crystal	space group	case	method	cell volume per atom [Å^3/atom]	experimental value
La₃B₂	P4/mbm, tetragonal	-	r²SCAN	24.5	-
Sn₃BN₅	P2/m, monoclinic	-	r²SCAN	11.5	-
Mo₂NiN₃	P3̄1m, trigonal	-	r²SCAN	9.6	-
Fe₂Cs₃Br₉	R3̄c, rhombohedral	-	r²SCAN	34.0	Fe2Cs3Br9 (P63/mmc): volume = 32.70 Å³/atom (299 K, diffraction)
ZrGeSiO₆	P312, trigonal	-	r²SCAN	9.9	-
TiSc₂SrS₆	P2₁2₁2₁, orthorhombic	-	r²SCAN	21.8	-
Al₂SeF₄	C2/m, monoclinic	-	r2SCAN+rVV10	15.8	-
RuAg₃Cl₆	R3̄m, rhombohedral	-	r2SCAN+rVV10	24.9	-
RuB₃	P2₁/m, monoclinic	-	r²SCAN	8.4	-
AlBe₂LiO₄	P3m1, trigonal	-	r²SCAN	7.4	-
Cr₂SrLi₂Se₅	P2₁/m, monoclinic	-	r²SCAN	21.0	-
InBS₃	Cc, monoclinic	-	r2SCAN+rVV10	20.4	-
W₂NiO₇	P1, triclinic	-	r2SCAN+U+rVV10	12.9	-
InWO3	P-1	no spin	r²SCAN	16.2	-
Sn2GeAs4	I-4	-	r2SCAN+rVV10	25.9	-
VBa₂O₄	I4/mmm, tetragonal	-	r²SCAN	15.1	-
AlAg₃Ge₂	P2₁/m, monoclinic	-	r²SCAN	19.0	-
IrGd₂O₅	P2₁, monoclinic	-	r²SCAN	12.7	-
AlScY₂O₆	P2₁/c, monoclinic	-	r²SCAN	11.2	-
TiMnCaSrO₆	Pc, monoclinic	-	r²SCAN	11.1	-
Fe₅CuO₈	P2/c, monoclinic	-	HSE	10.7	-
VGa₂CuN₄	I4̄2m, tetragonal	-	r²SCAN	11.2	-
Mo2CoAs3	Pnma	-	r2SCAN+rVV10	15.3	-
Ga₃ScO₆	Ia3̄, cubic	-	r²SCAN	10.4	-